[PBE] WNbRh3Al7 (P312): calculated bandgap = 0.00 eV
[LDA+U] NiO, sheet: magnetic moment per atom = 0.64 μB per atom
[rev-vdW-DF2] CuInClBr (#38): average distance from each atom to its closest neighbor = 2.575 Å, length of lattice vector a = 3.640 Å, b-axis lattice constant = 3.726 Å, average distance from the Cu site to its 5 nearest neighbors = 2.594 Å
[r2SCAN] NaAg7O4 (#166): effective mass of electrons = 1.77 m₀
[TPSS] PtAg (#194): electronic density of states near the Fermi level (within about 0.2 eV) = 0.399 states/eV per atom, mean carrier speed at the Fermi energy = 8.508 10⁵ m/s
[PBE+U] Sr2MnSi2O8 (#100): length of lattice vector a = 8.412 Å, cell parameter along the c axis = 5.082 Å
[EAM (force field)] Fe3CoPd4Ni4 (#25), -1.6% biaxial strain in the (001) plane: strain energy = 2.967 meV per atom, average in-plane stress (tensile positive) = -2.485 GPa
[PBEsol] PdPtNi2 (P2/m): average distance from the Pd site to its 12 nearest neighbors = 2.629 Å
[SevenNet-l3i5 (machine-learned potential)] Al2GeSiO7 (#8): cell volume per atom = 10.7 Å³ per atom
[HSE06@PBE] hexagonal GaS, +1.5% biaxial strain in the (0001) plane: calculated minimum direct band gap = 2.167 eV; vs experiment: unstrained GaS (P63/mmc): smallest direct gap 2.83 eV (single crystal, 298 K, E0 reflection peak at zone centre, possibly excitonic, same for both polarizations)
[PBE] WZ GaAs, +2.4% biaxial strain in the (0001) plane: cell volume per atom = 24.7 Å³ per atom; vs experiment: unstrained GaAs (F-43m): volume 22.59 Å³/atom (diffraction)
[PET-MAD-S 1.6 (machine-learned potential)] Na2CuBiF6 (#123) (remark: without LO-TO splitting): maximum zone-center phonon frequency (no LO-TO splitting) = 378 cm⁻¹
[PBE] La3Ni3Zn (#63): ΔHf = -0.35 eV/atom
[MACE-MPA-0 (machine-learned potential)] FeAu7 (#229): cell volume per atom = 17.8 Å³ per atom
[PBEsol] Pt6AgZn (#123), +1% uniaxial strain along [100], other dimensions held: average distance from each atom to its closest neighbor = 2.736 Å, shortest center-to-vertex distance in the Pt coordination polyhedron = 2.720 Å, maximum first-shell Pt–neighbour separation r_max = 2.818 Å
[GW (G0W0 from PBE)] ordered WSe1.5S0.5 (#8), +1.5% biaxial strain in the (100) plane: calculated minimum direct band gap = 1.803 eV
[PET-OMAD-S (machine-learned potential)] ordered Sc0.5In0.25Al0.25N (#10): G_Hill = 120.8 GPa, VRH-averaged elastic modulus E = 303.4 GPa, ν_VRH = 0.256, vL (polycrystal) = 8.171 km/s, transverse acoustic velocity vT in polycrystalline form = 4.683 km/s, θD from elastic constants = 699.8 K
[PET-OMat-S (machine-learned potential)] GeSi2 (Imma), at 6 GPa: cell volume per atom = 20.0 Å³ per atom
[vdW-DF2] cubic perovskite RbPbCl3, at 0.5 GPa: effective mass of electrons = 0.27 m₀
[PBEsol] ThPt (#63): bulk modulus = 136 GPa
[r2SCAN] Nb2W2Mo (#8), -3% biaxial strain in the (001) plane: cell volume per atom = 16.2 Å³ per atom
[MACE-MPA-0 (machine-learned potential)] ordered BaZr0.5Ti0.5O3 (#99): ΔHf = -3.30 eV/atom
[PBEsol+D3] ordered CdS0.5Se0.5 (#123), -0.8% uniaxial strain along [001] (remark: without LO-TO splitting): maximum zone-center phonon frequency (no LO-TO splitting) = 230 cm⁻¹
[PBEsol] SbNbO4 (#52): relative energy E_rel (reference: Cmmm structure) = -186.6 meV per atom
[PBEsol] Al2Ga2NAs3 (#6): crystal density = 4.635 g cm⁻³, average distance from each atom to its closest neighbor = 2.195 Å, length of lattice vector a = 5.282 Å, b-axis lattice constant = 3.811 Å, cell parameter along the c axis = 7.692 Å, β (conventional cell) = 90.25 deg
[PBE] BaScGeH (#187): bulk modulus = 45 GPa
[HSE06] HfSiO4 (#216), on the lattice of TiSiO4: calculated minimum direct band gap = 7.566 eV
[SevenNet-0 (machine-learned potential)] Ta2CN (P4/nmm), +1% biaxial strain in the (100) plane: strain energy = 2.464 meV per atom, average in-plane stress (tensile positive) = 3.477 GPa
[GFN1-xTB (tight binding)] ordered Sn0.125Ge0.125Si0.75 (#160), +3.6% biaxial strain in the (0001) plane (remark: doubtful: the gap is so narrow that the bands may be crossed or inverted): calculated bandgap = 0.14 eV
[non-SCC DFTB (tight binding)] zinc-blende SiC, -1% biaxial strain in the (001) plane (remark: without LO-TO splitting): maximum zone-center phonon frequency (no LO-TO splitting) = 804 cm⁻¹; vs experiment: unstrained SiC (3C (zinc blende), F-43m): highest zone-centre phonon 797.5 cm⁻¹ (292 K, FTIR reflectance)
[PBE] A15 V3Ge (#223): electronic density of states near the Fermi level (within about 0.2 eV) = 1.492 states/eV per atom
[PBE] SnWO5 (#31), -3% uniaxial strain along [100]: maximum first-shell Sn–neighbour separation r_max = 2.140 Å, average Poisson strain = 1.028 %